DFT results

Q: What does PBE give for LiMgIr2 [Fm-3m]?
A: The net magnetic moment is 0.00 μB per atom.

Task: estimate the BEEF-vdW result for Bi2CsLi3 [P63/mmc].
Answer: density 4.93 g/cm³ and states at Fermi level 0.33 per eV per atom

Q: What does r2SCAN give for Sc2(CN2)3 [R32]?
A: The formation energy is -0.81 eV per atom.

Q: What does the Bethe-Salpeter equation (on r²SCAN's bands, from G0W0's gap) give for F9PRbSb [R3m] (gap: G0W0)?
A: The calculated photon energy of the first bright exciton (counted from G0W0's gap) is 7.31 eV.

Task: estimate the a calculation of effective masses (r²SCAN on HSE06's structure, without spin-orbit coupling) result for Mg3ScO3N [P4/mmm].
Answer: mean hole mass 0.37 mₑ, density-of-states mass of the electrons 0.94 mₑ, electron mass in the lightest direction 0.19 mₑ, electrons' distance to the next band at their edge 1.97 eV, density-of-states mass of the holes 1.74 mₑ and hole mass in the lightest direction 0.24 mₑ

Q: What does r²SCAN+rVV10 give for NiPSc [F-43m]?
A: The net magnetic moment is 0.00 μB per atom.

Task: estimate the HSE06+D3 result for CdNaP [Pnma].
Answer: volume 19.6 Å³ per atom

Q: What does r²SCAN+rVV10 give for O6P4S4 [R3c]?
A: The volume is 19.4 Å³ per atom.
In experiments on O6P4S4 (I-4c2), the volume is 20.20 Å³/atom (diffraction).